DFT results

SnSi₆C₂Ge₅ in #160, at 6 GPa by PET-OMAD-S (machine-learned potential) → volume 18 Å^3/atom
TlInAl2Po4 in P4/nbm by DFT (PBEsol) → volume 31 Å^3/atom
Mg2Ge2Sb3P in C2 by r2SCAN meta-GGA → volume 29 Å^3/atom
SrGeH6 in R-3m by DFT (PBEsol) → volume 10 Å^3/atom
SrMgZrVO6 in F-43m by r2SCAN meta-GGA → volume 12 Å^3/atom
AlIr₂Nb in #225 by r2SCAN meta-GGA → volume 15 Å^3/atom
In₄NSb₃ in #23, at 2 GPa by DFT (PBEsol) → volume 23 Å^3/atom
NiPt₂Ti₃Si₃ in #9 by HSE06 hybrid DFT → volume 16 Å^3/atom
InTe-II, +1.2% uniaxial strain along [111] by DFT (PBEsol) → volume 29 Å^3/atom [expt.: unstrained InTe (Fm-3m): volume 29.22 Å³/atom (diffraction)]
Sn₄CuCo₂ in #12 by PET-OMat-S (machine-learned potential) → volume 21 Å^3/atom
rock-salt SnSe in Fm-3m by MACE-MPA-0 (machine-learned potential) → volume 28 Å^3/atom [expt.: volume 27.27 Å³/atom (diffraction)]
CuS₂O₇ in #2, at 3 GPa by DFT (PBEsol) → volume 13 Å^3/atom
C₅H₃Cl₂HgI₂As in #15 by MACE-MPA-0+D3(BJ) (machine-learned potential) → volume 22 Å^3/atom
AlCo3 in R-3m by r2SCAN meta-GGA → volume 11 Å^3/atom
FeSi-type RuSi in P213, +0.8% uniaxial strain along [110] by HSE06 hybrid DFT → volume 13 Å^3/atom
ZrRhAl in P-62m by DFT (PBEsol) → volume 17 Å^3/atom